compound, symmetry, case, experimental value, theory, remark, result
Nb8Cd intermetallic, I4/mmm, -, -, HISS, -, V/N 18 Å³/atom
Zr6CN5, C2/m, -, -, PBEsol, -, density of electronic states g(E) within roughly 0.4 eV on either side of the Fermi level 0.285 states/eV per atom
Mg2SnS4, Cmc21, -, -, r2SCAN, doubtful, directional harmonic mean hole mass ⟨1/m_h*⟩⁻¹ 0.866 m₀
calcium aluminum tin oxide Ca6AlSnO2, Fm-3m, +1.5% biaxial strain in the (001) plane, -, r2SCAN, -, density of electronic states g(E) within roughly 0.2 eV on either side of the Fermi level 0.503 states/eV per atom; strain energy 2.157 meV per atom; mean biaxial stress (tension positive) 1.067 GPa
TiSb3P, Pm, "+3% uniaxial strain along [010], other dimensions held", -, LDA, doubtful, strain energy 6.974 meV per atom
ordered Cs0.5Rb0.25K0.25CdSb, C2/m, at 2 GPa, -, HSE06, -, calculated band gap 0.9 eV
C49 zirconium disilicide, -, at 20 GPa, "ZrSi2 (Cmcm): a = 3.706, b = 14.735, c = 3.672 Å (diffraction, on the paper's own axes); ZrSi2 (Cmcm) at ambient pressure: density 4.9 g/cm³ (300 K)", r2SCAN, -, lattice constant a 3.569 angstrom; unit cell dimension b 13.98 angstrom; length of lattice vector c 3.561 angstrom; density 5.509 g cm⁻³; average distance from each atom to its closest neighbor 2.494 angstrom; shortest bond length from Zr to its first coordination sphere 2.612 angstrom
D03 Ni3Sn, -, -, "Ni3Sn (MgCd3 type, P63/mmc): formation enthalpy -24.6 kcal/mol (298 K)", PBEsol, -, E_f -0.2 eV atom⁻¹
palladium silicide Pd3Si, Pm-3m, -, -, MACE-MPA-0 (machine-learned potential), -, bulk modulus K 185 GPa
ordered Ga0.75Al0.25Se0.75S0.25, P3m1, at 4.5 GPa, -, HSE06+D3(BJ), -, calculated minimum direct energy gap 2.364 eV; optical transition energy (median) 6.068 eV
zirconium platinum nickel germanide Zr2PtNiGe2, R3m, -, -, r2SCAN, -, directional harmonic mean hole mass ⟨1/m_h*⟩⁻¹ 0.614 m₀; arithmetic mean of the Voigt and Reuss shear moduli 73.64 GPa; polycrystalline Young's modulus (Hill) 190.2 GPa; single-crystal elastic constant C11 250.2 GPa; single-crystal elastic constant C12 106.0 GPa
Ni2Pd, P2/m, -, -, MACE-MPA-0 (machine-learned potential), without LO-TO splitting, highest phonon wavenumber at q = 0 (without LO–TO splitting) 250 cm⁻¹
TeAsI, C2/m, -, -, vdW-DF3-opt1, -, arithmetic mean of the Voigt and Reuss shear moduli 9.45 GPa; polycrystalline Young's modulus (Hill) 25.01 GPa; energy relative to the P3m1 phase 15.39 meV per atom; Hill-averaged Poisson ratio 0.323
demicheleite-(Br) (bismuth sulfide bromide), Pnma, +2.4% biaxial strain in the (010) plane, -, rev-vdW-DF2, -, strain energy 3.284 meV per atom; mean biaxial stress (tension positive) 0.842 GPa
TiSn3Se8, -, "sheet, -0.75% uniaxial strain in its plane, at right angles to a shortest lattice vector", -, r2SCAN, -, ionization potential 6.1 eV
FeB, P-6m2, -0.75% uniaxial strain along [1-100], -, MACE-MPA-0 (machine-learned potential), -, strain energy 0.396 meV per atom; uniaxial stress (tension positive) -2.067 GPa